{"compound": "Li2BaCaBi2", "space_group": "No. 164", "method": "r2SCAN meta-GGA", "remark": "doubtful: it includes the strain energy of another functional's geometry", "heat of formation [eV per atom]": -0.99}
{"compound": "tin(II) telluride (SnTe)", "space_group": "No. 62", "method": "DFT-LDA", "remark": "without LO-TO splitting", "highest-frequency Γ mode without LO–TO splitting [cm^-1]": 138}
{"compound": "Mg2CdZnS4", "space_group": "No. 115", "method": "MACE-MPA-0 (machine-learned potential)", "heat of formation [eV per atom]": -1.07}
{"compound": "Ag2TeF6", "space_group": "No. 162", "method": "TASK", "electron band mass [mₑ]": 0.64}
{"compound": "CaHg2Zn2Te5", "space_group": "No. 160", "method": "HSE06 hybrid DFT", "theoretical smallest direct gap [eV]": 1.027}
{"compound": "BaPb2F6", "space_group": "No. 71", "system": "at 5 GPa", "method": "r2SCAN meta-GGA", "static relative permittivity": 16.8}
{"compound": "LaRhSi2", "space_group": "No. 166", "method": "r2SCAN+rVV10", "average DOS within approximately ±0.2 eV of the Fermi level [states/eV per atom]": 0.403, "⟨vF⟩ [10⁵ m/s]": 4.638}
{"compound": "AgCuIn2Te4", "space_group": "I-4", "system": "at 2 GPa", "method": "PET-OMat-S+D3(BJ) (machine-learned potential)", "remark": "without LO-TO splitting", "highest-frequency Γ mode without LO–TO splitting [cm^-1]": 188}
{"compound": "TiSi3C4", "space_group": "No. 156", "method": "GAM", "remark": "without LO-TO splitting", "highest-frequency Γ mode without LO–TO splitting [cm^-1]": 857}
{"compound": "MoWIrNi", "space_group": "No. 69", "method": "HSE06 hybrid DFT", "polycrystalline longitudinal sound velocity [km/s]": 5.679, "polycrystalline transverse sound velocity [km/s]": 3.040, "elastic-constant Debye temperature TD [K]": 421.0}
{"compound": "CsCdTlCl6", "space_group": "P312", "system": "-0.75% biaxial strain in the (0001) plane", "method": "HSE06 hybrid DFT", "theoretical smallest direct gap [eV]": 3.490}
{"compound": "Au4SnSiBi4", "space_group": "No. 6", "system": "ε_biax = +0.75% in the (001) plane", "method": "HSE06 hybrid DFT", "average DOS within approximately ±0.2 eV of the Fermi level [states/eV per atom]": 0.306, "E_strained − E_unstrained [meV per atom]": 0.644, "average in-plane normal stress (+ tensile, − compressive) [GPa]": 0.426}
{"compound": "HfW2VC4", "space_group": "No. 123", "method": "r2SCAN+SOC", "average DOS within approximately ±0.2 eV of the Fermi level [states/eV per atom]": 0.442}
{"compound": "monoclinic fergusonite lutetium niobate", "method": "HSE06 hybrid DFT", "heat of formation [eV per atom]": -3.26}
{"compound": "lead(IV) oxide (PbO2)", "space_group": "No. 141", "method": "SevenNet-l3i5 (machine-learned potential)", "V/N [Å3/atom]": 16.8, "lab value": "PbO2 (P42/mnm): volume = 13.88 Å³/atom (diffraction)"}
{"compound": "Cs2AgAuTiS4", "space_group": "C222", "system": "at 0.5 GPa", "method": "DFT (PBEsol)", "minimum optical phonon frequency ω_min at the Γ point (imaginary modes negative) [cm^-1]": 34.07, "average electronic part of the relative permittivity": 5.784, "long-wavelength index of refraction (isotropic average)": 2.405}